According to PBEsol+U, CdO3Zn2 in Cmc21, no. 36 has a calculated E_gap of 0.46 eV.
According to PBE0@PBE, AlP in Cmc21, no. 36 has a calculated E_gap of 3.31 eV. Measurements on AlP (zincblende, F-43m) find a band gap of 2.45 eV (298 K, indirect).
According to PBE0@PBE, GeO8Si2Zr in P2/m, no. 10 has a calculated E_gap of 4.22 eV.
According to PBE0@PBE, the (110) surface of ZrGeTe4 in Cmc21 (11.6 Å film) has a calculated E_gap of 1.62 eV. In the lab, bulk ZrGeTe4 (Cmc21) shows a band gap of 0.5 eV (photoresponse onset).
According to rSCAN, O4TiZr in Pmmm, no. 47 has a calculated E_gap of 2.20 eV. When O4TiZr (alloy, Pbcn) is measured, the band gap is 3.65 eV (diffuse reflectance at room temperature).
According to LDA, CuS2Sb in Pnma, no. 62 has a calculated E_gap of 0.55 eV. In experiments on it, the band gap is 1.5 eV.
At the PBE level, a freestanding sheet of GeSSb2Te3 in R3m, no. 160 (1 layer) shows a calculated E_gap of 0.49 eV.
According to PBEsol0, AlGa2InP4 in Amm2, no. 38 has a calculated E_gap of 2.69 eV.
According to PBEsol, the (010) face of Al6NbTi in C2/m, no. 12 (9.6 Å film) has a calculated E_gap of 0.00 eV.
According to r2SCAN, the (001) face of B1 CaTe (15.7 Å film) has a calculated E_gap of 2.00 eV. In the lab, bulk CaTe (Fm-3m) shows an optical gap of 4.1 eV.
At the HSE03 level, the (010) face of Ge2STe in Cm, no. 8 (4.0 Å film) shows a calculated E_gap of 1.48 eV.
At the HSE06@PBE level, Ga4S2SeTe in Pm, no. 6 shows a calculated E_gap of 1.97 eV.